Computed values

* ordered BaHf₀.₅Zr₀.₅O₃ [P4/mmm]: PET-OMat-S (machine-learned potential) volume 15 Å³ per atom
* ZrO₂ (zirconia) [P4₂/nmc]: PBE calculated band gap 4.0 eV [lab value: band gap 5.8 eV (tetragonal)]
* TaP (tantalum phosphide) [I4₁md]: HSE06 (remark: doubtful: the step to a band edge, which was taken from another method's bands, may not hold here) calculated band gap 0.0 eV [lab value: band gap 0 eV (metallic, no gap)]
* ordered AlSe₀.₂₅S₀.₇₅ [Pm]: PBEsol frequency of the lowest Γ-point optical mode (negative values denote imaginary frequencies) 65.34 cm^-1, mean clamped-ion dielectric constant 6.322, orientationally averaged refractive index in the long-wavelength limit 2.514
* Ga₂AlN₃ [P3m1]: PBE0@PBE calculated direct gap Eg,dir 4.072 eV [lab value: Ga2AlN3 (alloy, P63mc): band gap 4.09 eV (film, photoluminescence peak)]
* Ti₂Pt₃Se₁₀ [P-3m1]: PBE+D3(BJ) calculated band gap 0.0 eV
* BiSbSeTe₂ [R3m]: PBE+D3(BJ) volume 31 Å³ per atom
* In₂O₃ (indium oxide) [R-3]: PBEsol calculated density 6.837 g/cm³, average nearest-neighbor distance 2.124 angstrom, lattice parameter a 5.549 angstrom, c lattice constant 15.17 angstrom, avg. NN distance at the In site (6 neighbors) 2.202 angstrom [lab value: In2O3 (phase not stated): density 7.179 g/cm³ (cubic)]
* B2 ScAl [Pm-3m], +1.5% biaxial strain in the (111) plane: PBEsol lattice parameter a 3.376 angstrom, calculated density 3.105 g/cm³, average nearest-neighbor distance 2.891 angstrom, shortest Sc–X distance (X in the first shell) 2.891 angstrom, maximum distance from Sc to its first-shell neighbors 2.935 angstrom, perpendicular strain ε⊥ along the (111) normal -0.190 % [lab value: unstrained ScAl (CsCl type, Pm-3m): a = 3.45 Å (298 K)]
* GaS, sheet: PBEsol VBM depth below vacuum 6.3 eV
* AuPdSi₂ [Cmcm]: PBE DOS within ~0.2 eV of EF 0.406 states/eV per atom
* GeSc₂SeTe₃ [Imm2]: LDA (remark: doubtful: the gap is so narrow that the bands may be crossed or inverted) calculated band gap 0.1 eV
* HfNb4C5 [R-3m], +2.4% biaxial strain in the (0001) plane, other dimensions held: r2SCAN+rVV10 (remark: doubtful) DOS within ~0.2 eV of EF 0.227 states/eV per atom
* Ni₃PtSi₄ [Pm], +2.25% shear strain between [100] and [010]: PET-MAD-S 1.6 (machine-learned potential) ΔE vs. the undeformed cell 2.074 meV atom⁻¹, shearing stress 2.333 GPa
* Sn (tin) [R-3]: PET-MAD-S 1.6 (machine-learned potential) volume 32 Å³ per atom [lab value: Sn (I41/amd): volume 27.06 Å³/atom (298 K, diffraction)]
* CaSn₂ZnSe₄ [P4mm], at 2 GPa: r2SCAN+rVV10 volume 25 Å³ per atom
* β-silicon nitride, started as P63: PBEsol frequency of the lowest Γ-point optical mode (negative values denote imaginary frequencies) 174.3 cm^-1, mean clamped-ion dielectric constant 4.307 [lab value: electronic permittivity 4]
* HfSi₂O₆ [C222]: PBE calculated band gap 4.9 eV
* Pt2SSe3 [P1]: SevenNet-0 (machine-learned potential) (remark: doubtful: it includes the strain energy of another functional's geometry) ΔE vs. Pm order -0.136 meV atom⁻¹
* As2AlN3 [R3]: PET-OMat-S (machine-learned potential) volume 14 Å³ per atom
* SrPbZrRuO₆ [Pmmm]: SevenNet-0 (machine-learned potential) (remark: without LO-TO splitting) highest phonon wavenumber at q = 0 (without LO–TO splitting) 720 cm^-1
* ordered Cd₀.₅Zn₀.₅S₀.₅Se₀.₅ [P3m1], -2.25% biaxial strain in the (0001) plane: PBEsol+D3(BJ)+U ΔE vs. the undeformed cell 8.247 meV atom⁻¹, average in-plane stress (tensile positive) -2.509 GPa
* ordered CuGa₀.₅Al₀.₅O₂ [P-3m1]: r2SCAN volume 11 Å³ per atom
* A15 Cr₃Ge: PBEsol volume 12 Å³ per atom